Computed values

rock-salt YN (space group Fm-3m)
functional: r2SCAN
energy of formation: -2.0 eV per atom
observed: formation enthalpy -71.5 kcal/mol, or -1.55 eV/atom (fcc, 298 K)

Mn6O11(OH) (space group Cc)
functional: r2SCAN
energy of formation: -1.9 eV per atom

nickel disilicide (NiSi$_{2}$) (space group Fm$\bar{3}$m)
functional: r2SCAN
energy of formation: -0.3 eV per atom
observed: formation enthalpy -20.7 kcal/mol (CaF2 type)

CuMnVO4 (space group Cmcm)
functional: r2SCAN+U+rVV10
energy of formation: -1.9 eV per atom

BiCa$_{2}$F (space group P2$_{1}$/c)
functional: HSE06
energy of formation: -2.1 eV per atom

Ti$_{5}$Se$_{8}$ (space group C2/m)
functional: r2SCAN+rVV10
energy of formation: -1.4 eV per atom

Li2PdO3 (space group C2/m)
functional: r2SCAN
energy of formation: -1.4 eV per atom

spinel cadmium thiochromite
functional: r2SCAN
energy of formation: -1.0 eV per atom

Fe$_{6}$HfGe$_{6}$ (space group P6/mmm)
functional: r2SCAN
energy of formation: -0.2 eV per atom

LaMg2Bi2 (space group P-3m1)
functional: r2SCAN
energy of formation: -0.7 eV per atom

ThCu$_{2}$Ba$_{2}$Te$_{5}$ (space group C2/m)
functional: r2SCAN+rVV10
energy of formation: -1.3 eV per atom

GaCuCl$_{4}$ (space group P$\bar{4}$2c)
functional: r2SCAN+rVV10
energy of formation: -1.2 eV per atom

Ni$_{2}$LaCa$_{3}$ (space group C2/m)
functional: r2SCAN
energy of formation: -0.1 eV per atom

neodymium borate (NdBO$_{3}$) (space group Pnma)
functional: r2SCAN+rVV10
energy of formation: -3.4 eV per atom

Zn$_{2}$MgSe$_{3}$ (space group Cmc2$_{1}$)
functional: HSE06
energy of formation: -1.0 eV per atom

AgYbS$_{2}$ (space group I4$_{1}$/amd)
functional: r2SCAN
energy of formation: -1.4 eV per atom

chalcopyrite silver aluminum disulfide
functional: r2SCANh
energy of formation: -1.0 eV per atom

Ag$_{4}$SrSb$_{2}$ (space group R$\bar{3}$m)
functional: rev-vdW-DF2
energy of formation: -0.3 eV per atom

MgNa$_{2}$Si$_{3}$O$_{8}$ (space group P2$_{1}$)
functional: HSE06
energy of formation: -2.7 eV per atom

V$_{4}$LiO$_{10}$ (space group P1)
functional: r2SCAN+U
energy of formation: -2.3 eV per atom

Hf6C (space group P-31m)
functional: r2SCAN
energy of formation: -0.3 eV per atom

Pd$_{4}$Ca$_{3}$Ge$_{4}$ (space group Immm)
functional: r2SCAN
energy of formation: -0.7 eV per atom

Ti6ON5 (space group C2/m)
functional: r2SCAN
energy of formation: -2.1 eV per atom

IrSb2 (space group P21/c)
functional: r2SCAN+rVV10
energy of formation: -0.4 eV per atom

Sr4CdTl3 (space group I4/mmm)
functional: PBEsol
energy of formation: -0.4 eV per atom

Heusler TiCo$_{2}$Si
functional: r2SCAN
energy of formation: -0.7 eV per atom
observed: formation enthalpy -245 kJ/mol (give or take 0.018, at 298 K, by direct synthesis calorimetry)

NiMg$_{2}$CaGe$_{3}$ (space group C2/m)
functional: r2SCAN
energy of formation: -0.4 eV per atom

LiAg3O4 (space group P2/m)
functional: r2SCAN
energy of formation: -0.5 eV per atom

Nb$_{2}$Cr$_{2}$MgS$_{8}$ (space group Imm2)
functional: r2SCAN
energy of formation: -1.2 eV per atom

MnLi$_{3}$O$_{3}$ (space group P4$_{2}$/mnm)
functional: r2SCAN
energy of formation: -2.1 eV per atom

Ga$_{4}$SrO$_{7}$ (space group C2/c)
functional: r2SCANh
energy of formation: -2.3 eV per atom

Y2Ir9B6 (space group P6/mmm)
functional: r2SCAN
energy of formation: -0.7 eV per atom